PET-OMat-S (machine-learned potential) run on GaAlO3 [R-3], at 4.5 GPa finished: atomic volume = 9.2 Å3/atom
PET-OMAD-S+D3(BJ) (machine-learned potential) run on Al1 H4 Li1 [I4₁/a] finished: atomic volume = 7.9 Å3/atom [measured: Al1 H4 Li1 (P21/c): volume = 11.47 Å³/atom (diffraction)]